Mn4Fe2Pt2PdNi [I4mm]
functional: DFT (r2SCAN)
DOS within ~0.4 eV of EF: 0.561 states/eV per atom
spin polarisation in the vicinity of the Fermi level: -49.61 %
maximum local spin moment: 4.175 μ_B

(11-20) Ta2BP surface [P63/mmc, hexagonal], 6.6 Å thick film
functional: DFT (PBEsol)
DOS within ~0.2 eV of EF: 0.606 states/eV per atom

HfSSe [Cm], sheet, 1 layer
functional: r²SCAN+rVV10+SOC
remark: doubtful: it includes the strain energy of another functional's geometry
ΔEf: -1.6 eV atom⁻¹

silver tetrathiophosphate [Pmn21, orthorhombic], Ga atom occupying an Ag lattice site (GaAg) (site 1 of 2), substitution level 1/12
functional: DFT (r2SCAN)
calculated widest DOS gap near the Fermi level EF: 1.924 eV
calculated HOMO-LUMO energy gap ΔEHL: 1.924 eV
measured: undoped Ag3PS4 (Pmn21): band gap 2.43 eV (powder, diffuse reflectance)

Ta2S5 [C2/c]
functional: DFT (r2SCAN)
a: 15.18 Å
unit-cell parameter b: 6.257 Å
unit cell dimension c: 6.744 Å
crystal density: 5.633 g/cc
mean distance to the closest neighbouring atom: 2.297 Å
conventional unit cell angle β: 106.0 °

Hf2GaN [P63/mmc, hexagonal]
functional: PET-MAD-S 1.6 (machine-learned potential)
wavenumber of the lowest-lying optical phonon at the Brillouin zone centre (negative if imaginary): 57.89 1/cm

FePd2Ni5 [I4/mmm, tetragonal]
functional: EAM (force field)
bulk modulus K: 148 GPa

In8P3AsSb4 [Pm, monoclinic]
functional: DFT (r2SCAN)
a: 7.684 Å
unit-cell parameter b: 4.427 Å
unit cell dimension c: 14.68 Å

MgZn2F6 [P-31m], (10-10) surface, 13.3 Å film
functional: hybrid DFT (HSE06)
calculated E_gap: 6.7 eV

LaYGe3 [Cmcm, orthorhombic]
functional: DFT (r2SCAN)
DOS within ~0.2 eV of EF: 0.525 states/eV per atom

MgZn2Cd3S2Se4 [Cm, monoclinic]
functional: PET-OMAD-S (machine-learned potential)
bulk modulus K: 56 GPa

ordered Ba0.2Sr0.8O [C2/m, monoclinic]
functional: hybrid DFT (HSE06)
calculated widest DOS gap near the Fermi level EF: 4.404 eV
calculated HOMO-LUMO energy gap ΔEHL: 4.404 eV

(111) Y2FeGa6 surface [Fm-3m, cubic], 9.9 Å thick film
functional: DFT (r2SCAN)
net magnetic moment μ: 0.3 μB per atom

(11-20) Zr3NbC2N2 surface [P-6m2, hexagonal], 6.3 Å thick film
functional: DFT (r2SCAN)
DOS within ~0.2 eV of EF: 0.554 states/eV per atom

ordered In4.5Ga0.5Pb [Pmmm, orthorhombic]
functional: DFT (PBEsol)
calculated E_gap: 0.0 eV

V2Ru3Fe3 [R3m, rhombohedral], Cr atom occupying a vanadium lattice site (Cr(V)) (14-fold site), substitution level 1/8
functional: DFT (r2SCAN)
remark: doubtful
DOS within ~0.4 eV of EF: 0.582 states/eV per atom
spin polarisation in the vicinity of the Fermi level: 3.87 %
net spin magnetic moment per cell: 39.67 μ_B
maximum local spin moment: 3.170 μ_B

MgCd5Se6 [R3], Te substituting for Se (site 2 of 4), 1 in 12
functional: DFT (PBEsol)
calculated widest DOS gap near the Fermi level EF: 0.763 eV
calculated HOMO-LUMO energy gap ΔEHL: 0.763 eV

Ta4MoSi3C8 [P3m1, trigonal], B atom occupying a C lattice site (BC) (site 4 of 8), substitution level 1/24
functional: DFT (PBEsol)
DOS within ~0.4 eV of EF: 0.411 states/eV per atom

TlFeBr3 [Pnma, orthorhombic]
functional: optPBE-vdW
remark: doubtful: it includes the strain energy of another functional's geometry
ΔEf: -0.9 eV atom⁻¹

ordered CaSe0.25Te0.75 [Cmmm, orthorhombic]
functional: DFT (r2SCAN)
a: 8.877 Å
unit-cell parameter b: 12.54 Å
unit cell dimension c: 4.433 Å

BaCaZn [P4/mmm, tetragonal]
functional: hybrid DFT (HSE06)
calculated E_gap: 0.0 eV

CaRhN [P42/mmc, tetragonal], Ir atom occupying a Rh lattice site (IrRh), substitution level 1/8
functional: MACE-MPA-0 (machine-learned potential)
substitution energy E_sub: -0.2 eV

BaY2O4 [Fd-3m]
functional: SevenNet-0 (machine-learned potential)
ΔEf: -3.3 eV atom⁻¹

ZrIrSn [P-62c], In substituting for Sn, 1 in 12
functional: r²SCAN-L
DOS within ~0.4 eV of EF: 0.379 states/eV per atom

(010) Fr4RbBr5 surface [Immm, orthorhombic], 3.6 Å thick film
functional: DFT (r2SCAN)
surface energy σ: 0.1 J/m²

RhAu8 [I4/mmm], (001) surface, 8.1 Å film
functional: N12
DOS within ~0.2 eV of EF: 0.556 states/eV per atom

(100) Hf2Ni2Au surface [P4/mbm, tetragonal], 10.4 Å thick film
functional: DFT (PBEsol)
DOS within ~0.2 eV of EF: 0.616 states/eV per atom

SrFeRuO6 [P312, trigonal]
functional: DFT (PBEsol)
remark: doubtful
V/N: 13 Å³/atom

TaIrGe [F-43m]
functional: HSE12s
calculated E_gap: 1.6 eV
measured: band gap 1.64 eV (cubic half-Heusler (LiAlSi-type), ceramic, 300 K, UV-vis diffuse reflectance)

Ni3GeSe4 [Amm2, orthorhombic]
functional: DFT (r2SCAN)
DOS within ~0.4 eV of EF: 0.792 states/eV per atom

Cs3SO4F [P-43m, cubic], Se atom occupying a F lattice site (SeF), substitution level 1/4
functional: DFT (r2SCAN)
net spin magnetic moment per cell: 1 μ_B

(10-10) Zr2Co3Al surface [P63/mmc, hexagonal], 4.4 Å thick film
functional: DFT (PBEsol)
surface energy σ: 2.5 J/m²